Computed values

compound, symmetry, case, theory, result, experimental value
ordered W0.5Mo0.5N, #44, +2.4% (001) biaxial strain, PBE, maximum distance from W to its first-shell neighbors 2.230 Å; strain along the (001) plane normal -1.510 %, -
alpha-quartz silica, #154, -1% (0001) biaxial strain, non-SCC DFTB (tight binding), volume 12.1 Å3/atom, unstrained SiO2 (P3121): volume 12.62 Å³/atom (diffraction)
CsAgPb2I6, #123, -, PBEsol, density 5.036 g/cm³; avg. NN distance r_NN 3.298 Å; unit cell dimension a 6.117 Å; lattice constant c 12.48 Å; average Ag-site bond length (12 nearest neighbors) 4.015 Å, -
TiRuIrAl, P4mm, +3.6% biaxial strain in the (110) plane, PBE, calculated energy band gap 0.00 eV, -